Q: What does r²SCAN+rVV10 give for Al substituting for O (site 2 of 2) in SrNi4O8 (space group R-3m) (1 in 16) (remark: doubtful: it includes the strain energy of another functional's geometry)?
A: The substitution energy is -2.86 eV.

Task: estimate the r²SCAN result for a silicon-for-phosphorus substitution (Si_P) (site 1 of 2) in Y₅P₄Sb (space group R-3m, #166) (on 1 of 12 sublattice sites).
Answer: substitution energy 2.74 eV

Task: estimate the LDA result for TiNiCo₂Al₁₀ (space group I4/mmm, #139).
Answer: electronic DOS in a window of about ±0.4 eV centered on the Fermi energy 0.424 states/eV per atom

Task: estimate the HSEsol+SOC result for a (110)-oriented Zr₂AuAg surface (space group P4/mmm, #123) (8.6 Å thick layer).
Answer: electronic DOS in a window of about ±0.2 eV centered on the Fermi energy 0.884 states/eV per atom

Q: What does PET-MAD-S 1.6 (machine-learned potential) give for TiNb₂Cu (space group P4mm, #99)?
A: The cell volume per atom is 16.1 Å³ per atom.

Q: What does HSE06 give for a carbon-for-oxygen substitution (C_O) (next to 1 Sn and 2 Ti) in Sn₂TiO₄ (space group P4₂/mbc, #135) (on 1 of 16 sublattice sites) (remark: doubtful)?
A: The calculated largest energy gap near the Fermi level is 0.755 eV.
In experiments on undoped Sn2TiO4 (P42/mbc), the band gap is 1.5 eV (powder, surface photovoltage spectroscopy).

Q: What does LDA give for a neutral nitrogen interstitial (Nᵢ) in Nb₂MoRu (space group Fm-3m, #225) (32-atom simulation cell)?
A: The electronic DOS in a window of about ±0.4 eV centered on the Fermi energy is 0.571 states/eV per atom.

Q: What does v2-sregTM give for a neutral indium vacancy defect (Vac_In) (site 2 of 6) in In₈P₇As (space group Amm2, #38) (32-atom simulation cell) (remark: doubtful: the moment doesn't fit the electron count, so bands are partly filled on this k-mesh)?
A: The net μ_spin per cell is 0.666 μ_B and the highest spin moment of any atom is 0.070 μ_B.

Task: estimate the PET-MAD-S 1.6 (machine-learned potential) result for a (110)-oriented LaHfRh₂ surface (space group P4/mmm, #123) (9.2 Å thick layer).
Answer: surface energy γ 1.29 J/m^2

Q: What does r²SCAN give for a neutral indium vacancy defect (Vac_In) (site 2 of 3) in In₃Ga₄Sb₇ (space group P1, #1) (28-atom simulation cell)?
A: The avg. 1NN radial relaxation around the defect (+ outward, − inward) is -0.404 angstrom and the displacement d_max of the most displaced host atom is 0.465 angstrom.

Q: What does SevenNet-0 (machine-learned potential) give for a neutral tellurium vacancy defect (Vac_Te) (site 5 of 5) in La₄SbTe₇ (space group P-4m2, #115) (24-atom supercell, referenced to the pure elements)?
A: The energy of formation is 2.49 eV.

Task: estimate the PBEsol result for a lanthanum-for-yttrium substitution (La_Y) in Y₃Ni₆Al₂ (space group Im-3m, #229) (on 1 of 12 sublattice sites).
Answer: electronic DOS in a window of about ±0.4 eV centered on the Fermi energy 0.675 states/eV per atom

Q: What does HSE06 give for Al8N2P4SbAs (space group Amm2)?
A: The electronic DOS in a window of about ±0.4 eV centered on the Fermi energy is 0.027 states/eV per atom.

Q: What does BLYP give for a manganese-for-silicon substitution (Mn_Si) in sinoite (Si₂N₂O) (on 1 of 16 sublattice sites)?
A: The net μ_spin per cell is 3 μ_B and the highest spin moment of any atom is 2.555 μ_B.

Q: What does r²SCAN give for CaPb3Ag4Bi4 (space group Cm)?
A: The electronic DOS in a window of about ±0.4 eV centered on the Fermi energy is 0.233 states/eV per atom.

Task: estimate the MS1 result for a 2D sheet of PbCN₂ (space group Pnma, #62) (2-layer).
Answer: ionization potential (IP) 4.47 eV

Q: What does MACE-MPA-0 (machine-learned potential) give for SrCaGe (space group P4/nmm, #129)?
A: The elastic stiffness constant C44 is 21.55 GPa, the Poisson's ratio (Voigt–Reuss–Hill average) is 0.255, the polycrystalline longitudinal sound velocity is 4.396 km s⁻¹, the transverse wave speed cT in a polycrystalline solid is 2.523 km s⁻¹ and the Debye temperature (elastic) is 263.4 K.

Task: estimate the LAK result for KTl2AgH4 (space group Imm2).
Answer: E_onset (α = 10 μm⁻¹) 2.472 eV, reflectance at 589 nm 27.05 %, real refractive index (589 nm) 3.147, absorption index k at 589 nm 0.241, real refractive index (193 nm) 1.223 and absorption index k at 193 nm 1.216

Task: estimate the HSE06 result for a (010)-oriented film of La₂C₂O (thickness t ≈ 9 Å (ordered-cell indices), Si substitution at the outermost C sites).
Answer: calculated band gap Eg 0.00 eV

Q: What does PBEsol give for a manganese-for-rhodium substitution (Mn_Rh) in MoIr₂Rh (space group Cmcm, #63) (on 1 of 8 sublattice sites)?
A: The substitution energy is -0.04 eV.

Task: estimate the PBEsol result for an iodine-for-selenium substitution (I_Se) (next to 3 Cr and 1 Ni) in InCr₄NiSe₈ (space group I-4m2, #119) (on 1 of 16 sublattice sites) (remark: doubtful).
Answer: electronic DOS in a window of about ±0.4 eV centered on the Fermi energy 0.390 states/eV per atom, spin polarization around the Fermi energy 63.73 %, net μ_spin per cell 22.66 μ_B and highest spin moment of any atom 2.912 μ_B

Q: What does MS-PBEl give for O substituting for B in TiMoB4 (space group P6/mmm) (1 in 16) (remark: doubtful: it includes the strain energy of another functional's geometry)?
A: The substitution energy is 1.43 eV.

Q: What does r²SCAN+SOC give for Pd₁₃Te₃ (space group Fd-3m, #227)?
A: The electronic DOS in a window of about ±0.4 eV centered on the Fermi energy is 0.586 states/eV per atom.

Q: What does HSE03 give for the (110) surface of Zr2NbAu (space group P4/mmm) (7.3 Å film)?
A: The calculated band gap Eg is 0.00 eV.

Q: What does GAM give for a gallium-for-zinc substitution (Ga_Zn) in MgZnSn (space group Cmc2₁, #36) (on 1 of 8 sublattice sites) (remark: doubtful: it includes the strain energy of another functional's geometry)?
A: The substitution energy is -0.15 eV.

Q: What does SevenNet-0 (machine-learned potential) give for a (110)-oriented VRh surface (space group P4/mmm, #123) (21.0 Å thick layer)?
A: The surface energy γ is 2.40 J/m^2.

Q: What does r²SCAN give for a neutral palladium vacancy defect (Vac_Pd) (site 2 of 5) in ZrPd₁₄Bi (space group P4/mmm, #123) (32-atom simulation cell)?
A: The avg. 1NN radial relaxation around the defect (+ outward, − inward) is -0.015 angstrom and the displacement d_max of the most displaced host atom is 0.037 angstrom.

Task: estimate the WC result for Ni₅Si (space group Pmmn, #59).
Answer: calculated band gap Eg 0.00 eV

Q: What does r²SCAN give for a neutral silver vacancy defect (Vac_Ag) (next to 6 Ag and 6 Al) in Ag₅Al₄ (space group I4/mmm, #139) (27-atom simulation cell)?
A: The electronic DOS in a window of about ±0.4 eV centered on the Fermi energy is 0.326 states/eV per atom.

Task: estimate the HISS+SOC result for the (10-10) surface of delafossite CuGaO2 (space group R-3m) (5.1 Å film).
Answer: conduction band minimum below the vacuum level 5.02 eV

Q: What does LDA give for an antimony-for-tellurium substitution (Sb_Te) (4-fold site) in CsAlTe₂ (space group C2, #5) (on 1 of 16 sublattice sites)?
A: The net μ_spin per cell is 1 μ_B and the highest spin moment of any atom is 0.629 μ_B.

Task: estimate the r²SCAN result for a calcium-for-indium substitution (Ca_In) in PdIn (space group Pm-3m, #221) (on 1 of 16 sublattice sites) (remark: doubtful).
Answer: substitution energy -0.62 eV